Hf2ZrTiS8 (P2/m), uniaxial strain ∥ [010]: +3%
functional: HSE06
computed smallest valence-to-conduction band gap at the same k-point: 1.262 eV

Cd5S3Se2 (I-4m2)
functional: r²SCAN
computed smallest valence-to-conduction band gap at the same k-point: 1.256 eV

In2Al2AsSb3 (Pmm2), +1.6% biaxial strain parallel to (100)
functional: HSE06
computed smallest valence-to-conduction band gap at the same k-point: 0.697 eV

SiO2 (C2221), +1% biaxial strain in the (001) plane
functional: WC
computed smallest valence-to-conduction band gap at the same k-point: 5.780 eV
observed: unstrained SiO2 (P42/mnm): optical gap 8.75 eV (single crystal, 290 K, optical absorption threshold)

Ge2ZrO6 (Immm)
functional: HSE06@PBE
computed smallest valence-to-conduction band gap at the same k-point: 2.687 eV

Ca3PCl3 perovskite
functional: revTPSS
computed smallest valence-to-conduction band gap at the same k-point: 1.944 eV

TiGeO4 (P-4m2)
functional: revPBE
computed smallest valence-to-conduction band gap at the same k-point: 1.972 eV

LiAlTi2O6 (Pmm2), at 9 GPa
functional: HSE06
computed smallest valence-to-conduction band gap at the same k-point: 2.984 eV

BaSiN2 (R3m), constrained to the PbSiN2 lattice
functional: PBE+D3(BJ)
computed smallest valence-to-conduction band gap at the same k-point: 0.550 eV
observed: unstrained BaSiN2 (Cmce): optical gap 4.1 eV (roughly, at an unstated temperature)

HgPbSe2 (P3m1)
functional: PBE+D3
computed smallest valence-to-conduction band gap at the same k-point: 0.968 eV

BaSrHfTiO6 (Pmmm), uniaxial strain ∥ [001]: +1.5%
functional: HSE06
computed smallest valence-to-conduction band gap at the same k-point: 3.864 eV

InAlPAs (P3m1)
functional: LDA
computed smallest valence-to-conduction band gap at the same k-point: 0.853 eV

CdZrO3 (R3c)
functional: vdW-DF2
computed smallest valence-to-conduction band gap at the same k-point: 2.288 eV

antifluorite Rb2S (Fm-3m), at 2 GPa
functional: HSE06@PBE
computed smallest valence-to-conduction band gap at the same k-point: 3.785 eV

YSc2InN4 (P4mm), -2.25% biaxial strain parallel to (001)
functional: HSE06
computed smallest valence-to-conduction band gap at the same k-point: 1.416 eV

InAsO4 (P3_121)
functional: vdW-DF-cx
computed smallest valence-to-conduction band gap at the same k-point: 2.447 eV

Sn2GeSiO8 (C2), +1.5% biaxial (100) strain at constant perpendicular cell length
functional: HSE06@PBE
computed smallest valence-to-conduction band gap at the same k-point: 4.465 eV

1T-ZrSe2 (P-3m1), constrained to the SnSe2 lattice
functional: vdW-DF-cx
computed smallest valence-to-conduction band gap at the same k-point: 0.635 eV
observed: unstrained ZrSe2 (P-3m1): smallest direct gap 1.61 eV

O3-NaCoO2 (R-3m)
functional: LDA
computed smallest valence-to-conduction band gap at the same k-point: 0.908 eV

MgCl2 (Fm-3m)
functional: HSE06@PBE
computed smallest valence-to-conduction band gap at the same k-point: 5.083 eV
observed: MgCl2 (R-3m): band gap 7.5 eV (estimated from Cl K X-ray emission and absorption spectra)

HgZnS2 (P3m1)
functional: PBE+D4
computed smallest valence-to-conduction band gap at the same k-point: 0.304 eV

PbCl2 (Fm-3m)
functional: PBEsol
computed smallest valence-to-conduction band gap at the same k-point: 3.860 eV
observed: PbCl2 (orthorhombic, Pnma): band gap 4.88 eV (298 K)

Ge2TeSe (Pmc2_1), uniaxial strain ∥ [100]: -1.2%
functional: LDA
computed smallest valence-to-conduction band gap at the same k-point: 0.445 eV

SnSi6 (R3m)
functional: GFN1-xTB (tight binding)
remark: doubtful: the gap is so narrow that the bands may be crossed or inverted
computed smallest valence-to-conduction band gap at the same k-point: 0.425 eV

BaPbOS (R3m)
functional: HSE06@PBE
computed smallest valence-to-conduction band gap at the same k-point: 2.723 eV

4H-SiC (P6_3mc), uniaxial strain ∥ [11-20]: -1%
functional: HSE03
computed smallest valence-to-conduction band gap at the same k-point: 4.102 eV
observed: unstrained SiC (cubic, F-43m): smallest direct gap 6.0 eV (300 K)

Cu3In2AlO6 (C2/m), +4.5% uniaxial strain along [001]
functional: PBEsol0
computed smallest valence-to-conduction band gap at the same k-point: 3.226 eV

Ge2As2Te5 (P-3m1), at 0.5 GPa
functional: GW (G₀W₀@PBE)
remark: doubtful: the step to a band edge, which was taken from another method's bands, may not hold here
computed smallest valence-to-conduction band gap at the same k-point: 0.387 eV

HfTiI8 (P2), +1% uniaxial strain along [100]
functional: HSE06
computed smallest valence-to-conduction band gap at the same k-point: 1.999 eV

Si
functional: HSE06@PBE
computed smallest valence-to-conduction band gap at the same k-point: 3.278 eV
observed: smallest direct gap 3.5 eV (single crystal, approximate)

InGa5N6 (Cm), +3% uniaxial deformation along [100], cell otherwise fixed
functional: PBE0@PBE
computed smallest valence-to-conduction band gap at the same k-point: 2.798 eV

RbAuSe (Cmcm)
functional: WC+SOC
computed smallest valence-to-conduction band gap at the same k-point: 1.865 eV